Computed values

According to PET-OMat-S (machine-learned potential), the Hf-Rh-Ga compound HfRh₆Ga (P4/mmm) has a volume of 15 Å³ per atom.
According to DFT (r2SCAN), the Ba-Pt-Zn compound BaPtZn (P6₃/mmc) (remark: doubtful) has a density of states within about 0.2 eV of the Fermi level of 0.467 states/eV per atom.
According to DFT (PBEsol), the Ni-Au-Sn compound Ni₂AuSn (Cmcm) has a bulk modulus of 171 GPa.
At the DD-RSH-CAM level, 2H-CuO₂Y (+1.6% uniaxial strain along [0001]) shows a calculated smallest direct gap of 5.249 eV.
According to WC, Tl₂AgIrCl₆ (thallium silver iridium chloride) (P-3m1) has a calculated smallest direct gap of 1.999 eV.
According to DFT (r2SCAN), CSi₃ (R-3m) has a density of states within about 0.2 eV of the Fermi level of 0.173 states/eV per atom.
According to hybrid DFT (HSE06), Ga₂Al₃O₈ (gallium aluminum oxide) (C2/m) (-2% biaxial strain in the (010) plane) has a calculated band gap of 0.0 eV.
At the MACE-MPA-0+D3(BJ) (machine-learned potential) level, S₃Se₃TiZr₂ (P3m1) shows a bulk modulus of 42 GPa.
At the hybrid DFT (HSE06) level, Pb2Sn2SeS2Te (Pmmm) (remark: doubtful: the cell and its end members may not have kept one structure) shows an energy of mixing from Pb2Sn2Se3Te and Pb2Sn2S3Te in the Pmmm structure of 11.51 meV/atom.
According to HISS, hexagonal Si₂Y has a volume of 19 Å³ per atom. When Si2Y (P6/mmm) is measured, the volume is 17.71 Å³/atom (diffraction).
According to vdW-DF2, TlMgScCl6 (P312) has a volume of 30 Å³ per atom.
At the evGW@r²SCAN level, Li₅PS (P4/mmm) shows a calculated smallest direct gap of 3.708 eV.
According to SevenNet-0 (machine-learned potential), the Sc-Zn-Ag compound ScZnAg₂ (P4mm) has a bulk modulus of 86 GPa.
At the PET-OMAD-S (machine-learned potential) level, the Ta-Zn-Al compound TaZnAl₂ (P4/mmm) shows a lowest optical phonon at the zone centre (negative if imaginary) of 127.6 cm⁻¹.
According to DFT (r2SCAN), the Hf-Ta-Nb-Mo compound HfTaNbMo₃ (Cmm2) (on the lattice of TiTaNbMo3) has an electron-phonon coupling constant λ of 0.696 and an electrons' mean free path at 300 K of 6.280 nm.
According to r²SCAN+SOC, the Ti-Cd-Cu compound Ti₆Cd₂Cu (Fmmm) has a density of states within about 0.2 eV of the Fermi level of 0.733 states/eV per atom.
According to DFT (PBEsol), BrMgPSe₂ (C2/m) has a volume of 24 Å³ per atom.
According to hybrid DFT (HSE06), Hf₂TaN₂ (hafnium tantalum nitride) (R-3m) has a calculated band gap of 0.0 eV.
At the PBEsol+DMFT level, CuCrSe₂ (copper chromium selenide) (R3m) shows a largest lasting moment of a d shell in the paramagnet of 3.252 μB and a largest instantaneous moment of a d shell of 3.456 μB.
According to DFT (r2SCAN), ZrNbAs (I4/mmm) (-1.6% biaxial strain in the (001) plane) has a volume of 18 Å³ per atom.
According to HSE12s, ZnIn₂SnP₄ (zinc indium tin phosphide) (I-42m) has a hole mass (harmonic mean over directions) of 0.201 m_e.
At the vdW-DF2 level, Lu2RuAgC (P4/mmm) (on the lattice of La2RuAgC) shows a calculated band gap of 0.0 eV.
At the DFT (PBEsol) level, GeSi₇Sn₂ (Imm2) shows a shear modulus (Hill average) of 46.78 GPa, a Young's modulus (Hill average) of 116.6 GPa, a Poisson's ratio (Hill average) of 0.247, a Vickers hardness (empirical estimate) of 7.064 GPa, a longitudinal speed of sound in a polycrystal of 6.141 km/s and a transverse speed of sound in a polycrystal of 3.562 km/s.
At the DFT (r2SCAN) level, CaPdGa2Ge (I4mm) (remark: without LO-TO splitting) shows a top optical phonon of 230 cm⁻¹.